## GeMn2 in P63/mmc, +0.5% biaxial strain in the (0001) plane
rev-vdW-DF2 results
calculated energy gap: 0.00 eV

## Al2V2Zn in P-1
PBEsol results
remark: doubtful: the cell and its end members may not have kept one structure
ΔH_mix relative to V2Al3 (C2/m) and V2Zn3 (C2/m): 22.79 meV atom⁻¹

## AuBiSr in P-6m2
PBEsol results
remark: without LO-TO splitting
highest-frequency Γ mode without LO–TO splitting: 134 1/cm

## AsGa4In3P6 in R3m
RS-DDH results
calculated direct band gap: 1.342 eV

## Pd5Mn in Cmmm
r²SCAN results
softest optical mode frequency at q = 0 (negative if unstable): 120.0 1/cm

## AlB4N5 in I-4m2, +2% uniaxial strain along [110]
r²SCAN results
length of lattice vector a: 2.666 Å
unit-cell edge length c: 19.09 Å
crystal density: 3.433 g cm⁻³
average nearest-neighbor distance: 1.620 Å
distance from nitrogen to the closest atom in its first coordination shell: 1.597 Å
longest N–neighbour distance in the first coordination sphere: 1.605 Å

## NiAs-type AlAs, +2% uniaxial strain along [0001]
HSE06 results
volume per atom: 18.2 Å³/atom
observed: unstrained AlAs (F-43m): volume = 22.67 Å³/atom (diffraction)

## N2Ti3W in Imm2
PBEsol results
volume per atom: 12.2 Å³/atom

## Ca3GaIn2 in Cmmm
r2SCAN+rVV10 results
density of states within about 0.2 eV of the Fermi energy: 0.402 states/eV per atom

## CrInO2 in R-3m, +0.5% biaxial strain in the (11-20) plane
HSE06 results
remark: without LO-TO splitting
highest-frequency Γ mode without LO–TO splitting: 625 1/cm

## Ag2CaMg2 in I4/mmm, +2% biaxial strain in the (100) plane
N12 results
softest optical mode frequency at q = 0 (negative if unstable): 75.37 1/cm

## HfNb5 in Cmmm
LDA results
volume per atom: 17.8 Å³/atom

## Al2ZnZr in P4/mmm
r²SCAN results
length of lattice vector a: 4.077 Å
unit-cell edge length c: 4.023 Å
crystal density: 5.229 g cm⁻³
average nearest-neighbor distance: 2.864 Å
average nearest-neighbor distance around Al (CN = 12): 2.870 Å

## ScGa2AlN4 in P2/m
TASK results
remark: doubtful
harmonic average of the effective mass of holes over crystal directions: 0.601 m_e

## BaFeO3 in Pm-3m, -0.75% biaxial strain in the (001) plane
BEEF-vdW results
remark: without LO-TO splitting
highest-frequency Γ mode without LO–TO splitting: 430 1/cm

## AsGaIn4Sb4 in R3m, at 3 GPa
BLYP results
density of states within about 0.2 eV of the Fermi energy: 0.044 states/eV per atom

## PtTa5 in Cmmm
MACE-MPA-0 (machine-learned potential) results
G_Hill: 61.14 GPa
Young's modulus E in the Hill approximation: 168.2 GPa
Poisson's ratio νH in the Hill approximation: 0.375
polycrystalline longitudinal sound velocity: 4.226 km/s
transverse sound velocity vt of the polycrystalline aggregate: 1.890 km/s
Debye temperature from elastic wave velocities: 243.2 K

## CrSnO4 in P213
HSE06 results
formation enthalpy: -1.38 eV/atom

## CrO in P42/mmc
PBEsol+DMFT results
remark: not the ground state
calculated energy gap: 0.85 eV

## scheelite-type O4SiZr
DD-RSH-CAM results
calculated direct band gap: 7.634 eV

## Al2As3In3P2 in R3m, -1% biaxial strain in the (0001) plane
HSE06 results
remark: without LO-TO splitting
highest-frequency Γ mode without LO–TO splitting: 441 1/cm

## Sc2As in P4/nmm
MACE-MPA-0 (machine-learned potential) results
remark: without LO-TO splitting
highest-frequency Γ mode without LO–TO splitting: 280 1/cm

## GeHfY in P4/nmm
PBEsol results
elastic constant C33: 184.2 GPa
elastic constant C44: 49.70 GPa
isotropically averaged Drude plasma energy: 3.038 eV
ωp (basal plane): 3.498 eV
free-carrier plasma energy in the c direction: 1.796 eV
orientation-averaged ρλ product: 17.81 10⁻¹⁶ Ω m²

## Nb2O8PbSr in C2/m
LDA results
average electron effective mass: 2.85 m_e

## Ga2Mn2Y in I4/mmm
PET-OMat-S (machine-learned potential) results
remark: not the ground state
softest optical mode frequency at q = 0 (negative if unstable): 118.1 1/cm

## Se3Si2 in R-3m, on the lattice of Ge2Se3
HSE06 results
calculated energy gap: 0.00 eV

## In4N2PSb in Cm
N12 results
density of states within about 0.2 eV of the Fermi energy: 0.181 states/eV per atom

## MnPt5 in Cmmm
HSE06 results
volume per atom: 15.1 Å³/atom

## CaBi2ZrO6 in R3, at 1.5 GPa
PBEsol results
static dielectric constant: 36.6

## Al2Se4Zn in P-42m
PBEsol results
volume per atom: 23.3 Å³/atom
observed: Al2Se4Zn (I-4): volume = 23.58 Å³/atom (diffraction)

## As2GePb in I-42d
PET-MAD-S 1.6 (machine-learned potential) results
remark: doubtful: it relaxed to a cell whose proportions differ from the given one's by over 8%
elastic constant C11: 97.14 GPa
elastic constant C12: 54.52 GPa
elastic constant C13: 33.48 GPa
elastic constant C33: 37.88 GPa
elastic constant C44: 12.89 GPa

## C7Hf3Si4 in R3m, on the lattice of Ti3Si4C7
HSE06 results
calculated energy gap: 1.40 eV